rigid-ion Morse (force field) run on Sr2TiSnO6 (I4/m), (100) surface, 11.3 Å film (remark: doubtful) finished: γ_surf = 1.68 J/m^2
SevenNet-0 (machine-learned potential) run on FeB-type YNi (#62), (010) surface plane, 6.1-Å-thick slab finished: γ_surf = 1.09 J/m^2
rev-vdW-DF2 run on hcp yttrium (#194), (11-20) surface plane, 5.4-Å-thick slab finished: DOS within ~0.2 eV of EF = 2.099 states/eV per atom
PET-OMat-S (machine-learned potential) run on Sn2GeSTe2 (P3m1), neutral Te-on-Ge antisite, 24-atom cell, from the pure elements finished: ΔEf = 0.99 eV
PBEsol run on S3 Se1 Sn1 Ta1, atomically thin sheet finished: WF = 5.37 eV
HSE06 run on As1 In3 P2 (#8) finished: computed energy band gap = 1.20 eV
PBE run on diamond cubic Si (Fd-3m) finished: polycrystalline longitudinal sound velocity = 8.686 km s⁻¹, aggregate shear-wave velocity VS = 5.228 km s⁻¹, Debye temperature from elastic wave velocities = 628.7 K; vs observed: longitudinal speed of sound = 9.04 km/s, transverse speed of sound = 5.34 km/s, Debye temperature = 645 K (cubic, single crystal)
GFN1-xTB (tight binding) run on zinc-blende indium(III) phosphide (#216) finished: V/N = 26.7 A^3/atom; vs observed: volume = 25.27 Å³/atom (diffraction)